According to r2SCAN, Cr2Ir (space group Fd-3m) (+0.5% biaxial strain in the (001) plane) has a density of states within about 0.2 eV of the Fermi level of 0.685 states/eV per atom, an energy relative to the unstrained cell of 0.926 meV/atom and a mean in-plane stress, positive in tension of 2.459 GPa. According to PET-OMat-S (machine-learned potential), rhombohedral CaAgAl$_{4}$Ge$_{2}$ (space group #166) has a lowest optical phonon at the zone centre (negative if imaginary) of 55.54 cm⁻¹. According to PBEsol, hexagonal KSnBi (space group #186) has a formation energy of -0.26 eV/atom. According to TPSS, trigonal BaPbRu$_{2}$O$_{6}$ (space group #156) (remark: doubtful: it includes the strain energy of another functional's geometry) has a formation energy of -1.41 eV/atom. At the LAK level, TiTa2Mo (space group P4/mmm) shows a formation energy of -0.05 eV/atom. According to PBEsol, monoclinic Co$_{2}$Cu$_{5}$Ni$_{5}$ (space group #12) (keeping the Co$_{2}$Pt$_{5}$Ni$_{5}$ lattice) has a density of states within about 0.4 eV of the Fermi level of 1.258 states/eV per atom, a spin polarisation near the Fermi level of -57.51 % and a largest spin moment on one atom of 1.878 μB. According to HSE06, Cu2GeO3 (space group Cm) has a volume of 11.6 Å³/atom. According to PET-OMat-S (machine-learned potential), cubic Pb$_{2}$FeNbO$_{6}$ (space group #225) (+0.8% axial strain in the [110] direction) (remark: not the ground state) has a volume of 12.8 Å³/atom. At the LDA level, SnSeTe (space group P1) shows a density of states within about 0.4 eV of the Fermi level of 0.513 states/eV per atom. According to r2SCAN, Ir4ZnGa3 (space group P4/mmm) has a lattice constant a of 4.264 Å, a lattice constant c of 6.048 Å, a density of 15.76 g/cm³ and a mean distance to the nearest neighbour of 2.609 Å. According to r2SCAN+rVV10, tetragonal Pd$_{2}$CuSn (space group #123) has a volume of 15.2 Å³/atom. At the HSE06 level, hexagonal V$_{4}$ZnC$_{2}$As (space group #187) (+0.75% axial strain in the [11-20] direction) shows a theoretical band gap of 0.00 eV. At the TM level, monoclinic Ge$_{5}$Si$_{7}$C$_{4}$ (space group #6) (at 10 GPa) shows a density of states within about 0.4 eV of the Fermi level of 0.108 states/eV per atom. According to r2SCAN, monoclinic W$_{2}$Ru$_{4}$IrPt (space group #5) (C2 configuration) has a density of states within about 0.4 eV of the Fermi level of 0.505 states/eV per atom and an energy relative to the Amm2 order of -2.898 meV/atom. At the HSE06+D3(BJ) level, C₁₂H₈Br₂AgN₄ (space group P-1) (remark: doubtful: a missing or small moment may come from starting with too little spin, or none) shows a theoretical band gap of 0.00 eV. At the HSEsol level, tetragonal Cs$_{2}$NiF$_{4}$ (space group #139) shows a magnetic moment of 0.00 μB/atom. According to PBEsol, CdIn2SnAs3P (space group P1) has an energy relative to the Cm order with 67% unlike pairs of 7.768 meV/atom. According to r2SCAN, monoclinic Mn$_{5}$B$_{2}$ (space group #15) has a magnetic moment of 2.17 μB/atom. At the PBEsol level, La3In4Ge2 (space group C2/m) (+1.5% biaxial strain in the (001) plane) shows a volume of 27.3 Å³/atom. According to r2SCAN-L, cubic CaLa$_{2}$O$_{4}$ (space group #227) (keeping the CaY$_{2}$O$_{4}$ lattice) has a theoretical band gap of 3.91 eV. At the PET-OMat-S (machine-learned potential) level, tetragonal La$_{4}$SnSiGe$_{4}$ (space group #83) shows an elastic constant C11 of 45.43 GPa, an elastic constant C12 of 65.55 GPa, an elastic constant C13 of 50.99 GPa, an elastic constant C33 of 110.8 GPa and an elastic constant C44 of 38.63 GPa. According to BEEF-vdW, 6R-TaSe$_{2}$ has a theoretical band gap of 0.00 eV. As measured, TaSe2 (2H, P63/mmc) has a band gap of 0 eV (a metal, no gap). At the MACE-MPA-0 (machine-learned potential) level, tetragonal LaAgAuGa$_{2}$ (space group #129) shows an elastic constant C44 of 26.22 GPa, a Poisson's ratio (Hill average) of 0.368, a longitudinal speed of sound in a polycrystal of 3.485 km/s, a transverse speed of sound in a polycrystal of 1.590 km/s and an elastic Debye temperature of 191.2 K. According to HSE06, monoclinic Al$_{4}$N$_{2}$PAs (space group #8) has a density of states within about 0.2 eV of the Fermi level of 0.033 states/eV per atom. At the r2SCAN level, tetragonal Mg$_{2}$HgZnS$_{4}$ (space group #121) shows a hole mass (harmonic mean over directions) of 0.498 m_e. According to PBEsol, cubic RuPtPdCu (space group #216) has a magnetic moment of 0.48 μB/atom. At the PBEsol level, YZrTaO6 (space group P-31c) shows a shear modulus (Hill average) of 74.42 GPa, a Young's modulus (Hill average) of 192.9 GPa, an elastic constant C11 of 316.4 GPa, an elastic constant C12 of 151.8 GPa and an elastic constant C13 of 105.0 GPa. At the PBEsol level, RbMgCuTe2 (space group I-4m2) (+3% uniaxial strain along [110]) shows a volume of 29.2 Å³/atom. At the HSE06 level, RbAuC2 (space group P4/mmm) shows an elastic constant C33 of 368.0 GPa, an elastic constant C44 of 1.33 GPa and a Poisson's ratio (Hill average) of 0.290. At the PET-OMat-S (machine-learned potential) level, tetragonal Sr$_{2}$FeTaO$_{6}$ (space group #123) (+2% biaxial strain parallel to (001)) shows an energy relative to the unstrained cell of 10.56 meV/atom and a mean in-plane stress, positive in tension of 6.269 GPa. At the r2SCAN level, MnCo2Pt5Ni2 (space group P2/m) (remark: without LO-TO splitting) shows a highest zone-center phonon of 255 cm-1. According to HSE06, tetragonal W$_{2}$B (space group #140) (-1.5% axial strain in the [001] direction) has a volume of 12.1 Å³/atom. As measured, unstrained W2B (I4/mcm) has a volume of 12.26 Å³/atom (diffraction).